First-principles data

* monoclinic SnIn [C2/m], on the lattice of AgIn: revPBE lowest optical phonon at the zone centre (negative if imaginary) 70.59 cm⁻¹
* rhombohedral BaAl₂ZrO₆ [R32]: DFT-PBEsol energy of formation -3.0 eV/atom
* hexagonal Pb₃Si₃P₈ [P-6]: DFT-PBEsol volume 26 Å³/atom
* rock salt ZnO: DFT-PBE volume 10 Å³/atom; vs experiment: ZnO (P63mc): volume 11.90 Å³/atom (293 K, diffraction)
* monoclinic GeSi₅ [C2/m], +3.6% biaxial strain in the (100) plane, other dimensions held: GFN1-xTB (tight binding) energy relative to the unstrained cell 29.57 meV/atom, mean in-plane stress, positive in tension 5.162 GPa
* rock salt InN: DFT-PBE shear modulus (Hill average) 92.66 GPa, Young's modulus (Hill average) 231.6 GPa, elastic constant C11 244.6 GPa, elastic constant C12 108.8 GPa, elastic constant C44 114.1 GPa, Poisson's ratio (Hill average) 0.249
* tetragonal GaAlP₂ [P-4m2]: DFT-PBEsol energy of formation -0.5 eV/atom
* TiVO4, sheet: DFT-PBEsol energy of formation -2.6 eV/atom